GGA-PBEsol gives B1 zirconium nitride (+1.5% uniaxial strain along [110]) a calculated band gap E$_g$ of 0.00 eV. In experiments on unstrained ZrN (NaCl type, Fm-3m), the band gap is 0 eV (a metal, no gap).

GGA-PBEsol gives Rb (space group Im-3m) (+1.6% biaxial strain in the (001) plane) a basal-plane resistivity scaling figure of merit (ρ$_{0λ}$) of 24.81 10⁻¹⁶ Ω m² and a ρλ along the c-axis of 24.79 10⁻¹⁶ Ω m².

GGA-PBEsol gives antifluorite lithium oxide (at 4 GPa) a volume of 7.7 Å^3/atom. In the lab, Li2O (Fm-3m) at ambient pressure shows a volume of 8.18 Å³/atom (diffraction).

GGA-PBEsol predicts that AlBAs$_2$ (space group #160) has a hole eff. mass (directional harmonic avg.) of 0.219 m₀, a G$_{Hill}$ of 59.43 GPa, an E$_{Hill}$ of 146.2 GPa, an elastic stiffness c11 of 165.6 GPa and an elastic stiffness c12 of 42.40 GPa.

GGA-PBEsol gives Sn$_3$PbTe$_4$ (space group #221) a formation energy from the elements of -0.31 eV atom⁻¹.

LDA predicts that C11b HfPd$_2$ has a formation energy from the elements of -0.86 eV atom⁻¹.

HSE06 gives fluoroperovskite cesium calcium fluoride (at 4 GPa) a calculated E$_g$ (direct) of 9.691 eV.

GLLB-SC predicts that zinc-blende boron arsenide (at 7.5 GPa) has a hole eff. mass (directional harmonic avg.) of 0.223 m₀.